First-principles data

10H-ZnS, -1.6% biaxial strain in the (0001) plane / DFT (LDA) / mean atomic volume 18 A^3/atom; vs experiment: unstrained ZnS (10-layer polytype, P63mc): volume 19.76 Å³/atom (diffraction)
BaHOBr (space group P63mc) / DFT-PBEsol / min. optical phonon freq. at Γ (imag. as negative) 19.47 cm⁻¹ / ⟨ε_∞⟩ 3.115 / directionally averaged long-wavelength refractive index 1.765 / n_e − n_o 0.001
ScTaTi2P2 (space group I4mm) / DFT-PBEsol (remark: without LO-TO splitting) / top zone-centre optical mode 409 cm⁻¹
K2NiF4-type Ba2SnO4 / DFT-PBEsol / mean atomic volume 16 A^3/atom; vs experiment: volume 16.17 Å³/atom (diffraction)